{"compound": "Mg2Al2S2Se3", "space_group": "No. 164", "system": "uniaxial strain ε = -1.5% along [1-100]", "method": "HSE06+D3", "cell parameter a [Å]": 3.765, "lattice parameter c [Å]": 15.82, "ρ [g/cm³]": 3.417, "average distance from each atom to its closest neighbor [Å]": 2.362, "shortest bond length from Al to its first coordination sphere [Å]": 2.157, "longest Al bond length in the first coordination shell [Å]": 2.157}
{"compound": "ScTiSnN", "space_group": "No. 164", "method": "r2SCAN", "cell parameter a [Å]": 3.224, "lattice parameter c [Å]": 13.91, "ρ [g/cm³]": 5.980, "average distance from each atom to its closest neighbor [Å]": 2.366}
{"compound": "TiNbO4", "space_group": "No. 119", "system": "uniaxial strain ε = -1% along [001]", "method": "PBEsol", "cell parameter a [Å]": 3.911, "lattice parameter c [Å]": 9.472, "ρ [g/cm³]": 4.694, "average distance from each atom to its closest neighbor [Å]": 1.989, "shortest bond length from Ti to its first coordination sphere [Å]": 1.988, "longest Ti bond length in the first coordination shell [Å]": 2.003}
{"compound": "BaIr2Cu", "space_group": "No. 160", "method": "r2SCAN", "cell parameter a [Å]": 4.360, "lattice parameter c [Å]": 16.57, "ρ [g/cm³]": 10.69, "average distance from each atom to its closest neighbor [Å]": 2.660, "shortest bond length from Ir to its first coordination sphere [Å]": 2.522, "longest Ir bond length in the first coordination shell [Å]": 2.586}
{"compound": "Na2HgSe2", "space_group": "No. 139", "method": "r2SCAN", "cell parameter a [Å]": 4.243, "lattice parameter c [Å]": 16.37, "ρ [g/cm³]": 4.559, "average distance from each atom to its closest neighbor [Å]": 2.664, "shortest bond length from Na to its first coordination sphere [Å]": 3.014, "longest Na bond length in the first coordination shell [Å]": 3.038}
{"compound": "Ti3W2Al", "space_group": "No. 123", "method": "r2SCAN", "cell parameter a [Å]": 3.228, "lattice parameter c [Å]": 9.257, "ρ [g/cm³]": 9.264, "average distance from each atom to its closest neighbor [Å]": 2.716, "mean interatomic distance between tungsten and its 14 nearest neighbouring atoms [Å]": 2.928}
{"compound": "ZnNbF6", "space_group": "No. 149", "system": "10 GPa", "method": "r2SCAN", "cell parameter a [Å]": 4.691, "lattice parameter c [Å]": 4.709, "ρ [g/cm³]": 5.038, "average distance from each atom to its closest neighbor [Å]": 1.964, "shortest bond length from Nb to its first coordination sphere [Å]": 1.963, "longest Nb bond length in the first coordination shell [Å]": 1.963}
{"compound": "MgCd4S5", "space_group": "No. 160", "system": "(11-20) in-plane biaxial strain of -2.4%", "method": "HSE06", "cell parameter a [Å]": 4.083, "lattice parameter c [Å]": 49.36, "ρ [g/cm³]": 4.332, "average distance from each atom to its closest neighbor [Å]": 2.493, "shortest bond length from Cd to its first coordination sphere [Å]": 2.517, "longest Cd bond length in the first coordination shell [Å]": 2.529}
{"compound": "Al3P2Sb", "space_group": "I-4m2", "system": "-2% biaxial strain in the (001) plane", "method": "r2SCAN", "cell parameter a [Å]": 3.954, "lattice parameter c [Å]": 17.43, "ρ [g/cm³]": 3.225, "average distance from each atom to its closest neighbor [Å]": 2.422, "shortest bond length from Sb to its first coordination sphere [Å]": 2.593, "longest Sb bond length in the first coordination shell [Å]": 2.593}
{"compound": "NbCo4Al", "space_group": "No. 216", "method": "r2SCAN", "cell parameter a [Å]": 6.580, "ρ [g/cm³]": 8.289, "average distance from each atom to its closest neighbor [Å]": 2.445, "shortest bond length from Co to its first coordination sphere [Å]": 2.303, "longest Co bond length in the first coordination shell [Å]": 2.350}
{"compound": "SnHfO3", "space_group": "No. 160", "system": "(0001) in-plane biaxial strain of -1.5%", "method": "r2SCAN", "cell parameter a [Å]": 5.780, "lattice parameter c [Å]": 7.341, "ρ [g/cm³]": 8.096, "average distance from each atom to its closest neighbor [Å]": 2.048, "shortest bond length from Sn to its first coordination sphere [Å]": 2.214, "longest Sn bond length in the first coordination shell [Å]": 2.214}
{"compound": "BeCdZnS3", "space_group": "No. 8", "method": "HSE06", "cell parameter a [Å]": 6.566, "cell parameter along the b axis [Å]": 3.791, "lattice parameter c [Å]": 9.503, "ρ [g/cm³]": 3.974, "average distance from each atom to its closest neighbor [Å]": 2.254, "mean interatomic distance between zinc and its 4 nearest neighbouring atoms [Å]": 2.333}
{"compound": "SrSiO3", "space_group": "Pm-3m", "method": "HSE06", "cell parameter a [Å]": 3.649, "ρ [g/cm³]": 5.595, "average distance from each atom to its closest neighbor [Å]": 1.976, "measured": "SrSiO3 (monoclinic, C2/c): density 3.65 g/cm³"}
{"compound": "SnB2O3F2", "space_group": "No. 157", "method": "r2SCAN+rVV10", "cell parameter a [Å]": 4.497, "lattice parameter c [Å]": 4.670, "ρ [g/cm³]": 4.596, "average distance from each atom to its closest neighbor [Å]": 1.545, "measured": "a = 4.507 Å (single crystal, single-crystal X-ray diffraction)"}
{"compound": "C6N4", "space_group": "No. 14", "system": "1.5 GPa", "method": "r2SCAN+D3(BJ)", "cell parameter a [Å]": 6.656, "cell parameter along the b axis [Å]": 5.806, "lattice parameter c [Å]": 9.121, "ρ [g/cm³]": 1.567, "average distance from each atom to its closest neighbor [Å]": 1.195, "shortest bond length from C to its first coordination sphere [Å]": 1.152, "measured": "C6N4 (P21/c): b = 6.21 Å (295 K, X-ray diffraction, on the paper's own axes)"}
{"compound": "In5P3Sb2", "space_group": "R3m", "method": "r2SCAN", "cell parameter a [Å]": 4.356, "lattice parameter c [Å]": 53.61, "ρ [g/cm³]": 5.149, "average distance from each atom to its closest neighbor [Å]": 2.612}